Within DFT-HSE06, Pt2Nb3V3 (Pmm2) is found to have a DOS within ~0.2 eV of EF of 0.858 states/eV per atom. Within DFT-HSE06, PbCaAg2Br6 (R3) (with the lattice vectors of Na2CaPbBr6) is found to have a ⟨dNN⟩ of 2.859 Å and a mean Ag-site bond distance (CN = 6) of 3.002 Å. Within PET-OMAD-S (machine-learned potential), Pt2RhRu (P4/mmm) is found to have a volume per atom of 14 A^3/atom. Li4OCl2 (I4/mmm) was studied in DFT (LDA), where its bulk modulus K equals 51 GPa. Ga2YGe2 (P-3m1) was studied in MACE-MPA-0 (machine-learned potential), where its Hill shear modulus equals 21.97 GPa, its Hill-averaged Young's modulus equals 58.68 GPa, its C11 equals 81.09 GPa, its C12 equals 51.95 GPa, its C13 equals 42.04 GPa and its C33 equals 100.0 GPa. Within evGW@r2SCAN, Ca6Se3O2 (C2/m) (under biaxial strain of +0.5% in the (001) plane) is found to have a calculated Eg^dir of 2.085 eV. Ba2Ru4Ge2AsP (Amm2) was studied in DFT-r2SCAN, where its volume per atom equals 21 A^3/atom. V2Ir3Ga (P4/mmm) was studied in DFT-r2SCAN, where its DOS within ~0.2 eV of EF equals 0.767 states/eV per atom. VLuBa2O6 (Fm-3m) (with the lattice vectors of Ba2ScVO6) was studied in DFT-r2SCAN, where its calculated bandgap equals 1.8 eV. Within DFT (LDA), Ge (P-62m) is found to have a calculated bandgap of 0.0 eV. Within BEEF-vdW, MgO (P3m1) is found to have a calculated Eg^dir of 3.604 eV. Measurements on MgO (Fm-3m) find a band gap of 7.7 eV (direct, optical). Ag3Na3As2 (R-3m) was studied in PET-OMat-S+D3(BJ) (machine-learned potential), where its formation energy equals -0.2 eV per atom. Within r2SCAN+D3(BJ), SiSSe (C2/m) (-4.5% biaxial strain parallel to (001), zero out-of-plane strain) is found to have a lowest optical phonon frequency at Γ (imaginary shown as negative) of 69.74 cm-1. Within DFT-PBEsol, Hg3La2Ba (P4/mmm) is found to have a bulk modulus K of 45 GPa. Within r2SCAN+D3(BJ), SnGe7As8Se8 (P2) is found to have a highest Γ-point phonon frequency of the simulation cell of 319.4 cm-1 and a ΔE_mix vs. Pnna GeAsSe and Pnna SnAsSe of 3.654 meV/atom. Within PET-OMat-S (machine-learned potential), CuNi2Ru (P-6m2) (under biaxial strain of -0.5% in the (11-20) plane) is found to have a strain energy Es of 0.566 meV/atom and an average in-plane stress (tensile positive) of -1.532 GPa. Within DFT-PBEsol, wurtzite ZnO (under biaxial strain of -0.8% in the (10-10) plane) is found to have a volume per atom of 12 A^3/atom. As measured, unstrained ZnO (P63mc) has a volume of 11.90 Å³/atom (293 K, diffraction). Within DFT (LDA), In2PTe (P4/mmm) (remark: doubtful: the cell and its end members may not have kept one structure) is found to have a ΔE_mix vs. Fm-3m InTe and Fm-3m InP of 118.8 meV/atom. Within r2SCAN-L, Cd3MgSeTe3 (Cm) is found to have a harmonic mean of the directional hole effective masses of 0.343 mₑ. Within DFT-PBEsol, WInO4 (C2/m) is found to have a formation energy of -1.9 eV per atom. Within DFT (LDA), InAu2PdSb (P3m1) (with the lattice vectors of PdNi2InSb) is found to have a DOS within ~0.2 eV of EF of 0.245 states/eV per atom. LiScTe2 (R-3m) was studied in M06, where its calculated Eg^dir equals 2.667 eV. Ca9Te2Se (C2/m) was studied in DFT-HSE06, where its calculated bandgap equals 0.0 eV. MgCaAsBr (P4/nmm) was studied in MACE-MPA-0 (machine-learned potential), where its volume per atom equals 26 A^3/atom. Within DFT-r2SCAN, AlZnPTe (R3m) (remark: without LO-TO splitting) is found to have a maximum zone-center phonon frequency (no LO-TO splitting) of 398 cm-1. Within r2SCAN+rVV10, Cd4MgS2Se3 (R3m) is found to have a harmonic mean of the directional hole effective masses of 0.338 mₑ. Within r2SCAN+rVV10, AlSr2O3H (I4mm) (+3% biaxial strain parallel to (110), zero out-of-plane strain) is found to have a strain energy Es of 17.50 meV/atom and an average in-plane stress (tensile positive) of 6.708 GPa. Fe2SnGe (Fm-3m) was studied in PBEsol+SOC, where its calculated bandgap equals 0.0 eV. TaCrSrBaO6 (F-43m) (at a pressure of 4 GPa) was studied in MACE-MPA-0 (machine-learned potential) (remark: not the ground state), where its lowest optical phonon frequency at Γ (imaginary shown as negative) equals 34.08 cm-1. TaPt2S5Te (Cm) was studied in BEEF-vdW, where its volume per atom equals 23 A^3/atom. Within DFT-r2SCAN, GaAl3Ag4Sc4 (Imm2) is found to have a mean interatomic distance between aluminum and its 3 nearest neighbouring atoms of 2.593 Å. Al4Ti2Ta (I4/mmm) was studied in r2SCAN+SOC, where its formation energy equals -0.3 eV per atom.